First-principles data

Calculations on CsDyO2 (cesium dysprosium oxide) [No. 166] (constrained to the RbDyO2 lattice) with PBEsol+SOC yield a largest spin moment on one atom of 4.731 μB.
With PBEsol, we obtain for NiMoO4 (nickel molybdenum oxide) [No. 63] (up-up-down-down spin configuration) a largest spin moment on one atom of 1.483 μB and an energy relative to the parallel start of -17.15 meV per Ni atom. As measured, NiMoO4 (C2/m) has an ordered moment of 1.45 μB (for Ni, 1.5 K, neutron powder diffraction).
With r²SCAN, we obtain for CrAlF6 (chromium aluminum fluoride) [No. 123] (P4/mmm atomic arrangement with 67% mixed pairs) a largest spin moment on one atom of 2.506 μB and an energy relative to the Fm-3m order of 10.23 meV/atom.
Calculations on MoReTe4 [P-6m2] with HSE06 (remark: doubtful: the run may have ended in a false, metastable or unconverged electronic or spin state) yield a largest spin moment on one atom of 0.995 μB.
Calculations on Sc3FeO6 (scandium iron oxide) [No. 36] (ferromagnetic (001) planes stacked antiferromagnetically) with MS0 yield a largest spin moment on one atom of 3.953 μB.
With r²SCAN, we obtain for YV2O6 (yttrium vanadium oxide) [No. 162] a largest spin moment on one atom of 0.619 μB.
With LDA, we obtain for Ba1 C1 F2 Mn1 O3 [No. 176] (FM spin arrangement) a largest spin moment on one atom of 4.523 μB.
With r²SCAN, we obtain for SrRuFeO6 (strontium ruthenium iron oxide) [No. 163] (-1.5% (0001) biaxial strain) a largest spin moment on one atom of 2.469 μB and a mean in-plane stress, positive in tension of -3.869 GPa.
Calculations on Hf1 Mo1 O8 Ti1 Zr1 [No. 16] (ε_[010] = +0.8%, uniaxial) with vdW-DF-cx yield a largest spin moment on one atom of 1.475 μB.
With LDA, we obtain for CdMnTe2 (cadmium manganese telluride) [No. 8] (-2% (001) biaxial strain) a largest spin moment on one atom of 4.611 μB.
With AM05, we obtain for Ba2RuBiO6 (barium ruthenium bismuth oxide) [No. 225] (remark: not the ground state) a largest spin moment on one atom of 1.482 μB.
Calculations on CsNiO2 (cesium nickel oxide) [No. 63] (ferromagnetic (110) planes stacked antiferromagnetically) with PBEsol yield a largest spin moment on one atom of 0.604 μB and an energy relative to the ferromagnetic start of -1.78 meV per Ni atom.
With HSE06, we obtain for Rb2MgMnF6 [Fm-3m] (spins alternating (111) planes) a largest spin moment on one atom of 4.647 μB.
With LMBJ, we obtain for LiMgFeO3 (lithium magnesium iron oxide) [No. 44] (ε_[001] = +1.5%, uniaxial) a largest spin moment on one atom of 4.089 μB.
With r2SCAN+rVV10, we obtain for Ni1 O6 Se1 Sr2 [No. 87] (constrained to the Sr2NiTeO6 lattice) a largest spin moment on one atom of 1.685 μB.
Calculations on Li2NiBr5 (lithium nickel bromide) [No. 8] (+1.6% (010) biaxial strain) with HSE06 yield a largest spin moment on one atom of 1.003 μB.
With rVV10, we obtain for BiCrCl6 (bismuth chromium chloride) [No. 5] (ferromagnetic alignment) a largest spin moment on one atom of 2.622 μB.
With PBEsol+SOC, we obtain for W2Fe3Si [P63/mmc] (spins up-up-down) a largest spin moment on one atom of 0.866 μB, a largest orbital moment on one atom, in size of 0.067 μB and an energy relative to the parallel start of 76.25 meV per Fe atom.
With HLE16, we obtain for Ca2RuAuO6 [R3] a largest spin moment on one atom of 1.739 μB.
With PBEsol, we obtain for O5 Pr2 S2 Zr2 [No. 139] (-3% (001) biaxial strain) a largest spin moment on one atom of 1.888 μB, an energy relative to the unstrained cell of 19.72 meV/atom and a mean in-plane stress, positive in tension of -6.128 GPa.
Calculations on Rb2VF4 (rubidium vanadium fluoride) [No. 139] (ferromagnetic alignment) with LMBJ yield a largest spin moment on one atom of 2.744 μB.
Calculations on Co1 F1 O1 [No. 92] with HSEsol (remark: not the ground state) yield a largest spin moment on one atom of 1.805 μB.
With LDA, we obtain for Cu2InNiF8 (copper indium nickel fluoride) [No. 65] a largest spin moment on one atom of 1.617 μB.
With PBEsol, we obtain for PuAl3 intermetallic [No. 221] (+4.5% (001) biaxial strain) (remark: doubtful: the result may have an error that comes from the set-up or the analysis) a largest spin moment on one atom of 4.897 μB.